| Crystal | Symmetry | Case | lab value | Functional | Result |
|---|---|---|---|---|---|
| Ni₃InSn₂ | P6/mmm | - | - | PBEsol+DMFT at 600 K with a fixed double counting, paramagnetic | charge gap of the paramagnetic DMFT solution 0.0 eV; ratio of the DMFT effective mass to the band mass 1.25; Sommerfeld coefficient γ per formula unit from DMFT 5.3 mJ/(mol K²); largest unscreened (instantaneous) local moment along one axis within DMFT 0.96 Bohr magnetons; largest PM-state long-lived site magnetic moment along one axis calculated with DMFT 0.05 Bohr magnetons |
| Heusler Co₂MnGa | Fm-3m | - | band gap 0 eV (a metal, no gap) | PBEsol+DMFT at 600 K with a fixed double counting, paramagnetic | charge gap of the paramagnetic DMFT solution 0.0 eV; largest unscreened (instantaneous) local moment along one axis within DMFT 3.50 Bohr magnetons; largest PM-state long-lived site magnetic moment along one axis calculated with DMFT 3.29 Bohr magnetons |
| La3CoCu | P-1 | - | - | PBEsol+DMFT at 600 K with a fixed double counting, paramagnetic | charge gap of the paramagnetic DMFT solution 0.0 eV; ratio of the DMFT effective mass to the band mass 1.10; Sommerfeld coefficient γ per formula unit from DMFT 12.4 mJ/(mol K²); largest unscreened (instantaneous) local moment along one axis within DMFT 1.43 Bohr magnetons; largest PM-state long-lived site magnetic moment along one axis calculated with DMFT 0.10 Bohr magnetons |
| Fe4Pt5 | I4/mmm | - | - | r2SCAN+DMFT at 600 K with a fixed double counting, paramagnetic | charge gap of the paramagnetic DMFT solution 0.0 eV; largest unscreened (instantaneous) local moment along one axis within DMFT 2.82 Bohr magnetons; largest PM-state long-lived site magnetic moment along one axis calculated with DMFT 2.57 Bohr magnetons |
| Zr6Co23 | Fm-3m | - | - | PBEsol+DMFT at 600 K with a fixed double counting, paramagnetic | charge gap of the paramagnetic DMFT solution 0.0 eV; largest unscreened (instantaneous) local moment along one axis within DMFT 1.80 Bohr magnetons; largest PM-state long-lived site magnetic moment along one axis calculated with DMFT 1.36 Bohr magnetons |
| Fe₂Al₉ | P2₁/c | - | - | PBEsol+DMFT at 600 K with a fixed double counting, paramagnetic | charge gap of the paramagnetic DMFT solution 0.0 eV; ratio of the DMFT effective mass to the band mass 1.17; Sommerfeld coefficient γ per formula unit from DMFT 17.1 mJ/(mol K²); largest unscreened (instantaneous) local moment along one axis within DMFT 1.61 Bohr magnetons; largest PM-state long-lived site magnetic moment along one axis calculated with DMFT 0.19 Bohr magnetons |
| Mn₅Ge | Cmmm | double counting: fixed, bands: r2scan, kelvin: 600 | - | r2SCAN+DMFT at 600 K with a fixed double counting, paramagnetic | charge gap of the paramagnetic DMFT solution 0.0 eV; largest PM-state long-lived site magnetic moment along one axis calculated with DMFT 2.01 Bohr magnetons; largest unscreened (instantaneous) local moment along one axis within DMFT 2.62 Bohr magnetons |
| Fe₇Ir | Im-3m | - | - | PBEsol+DMFT at 600 K with a fixed double counting, paramagnetic | charge gap of the paramagnetic DMFT solution 0.0 eV; largest unscreened (instantaneous) local moment along one axis within DMFT 2.59 Bohr magnetons; largest PM-state long-lived site magnetic moment along one axis calculated with DMFT 2.24 Bohr magnetons |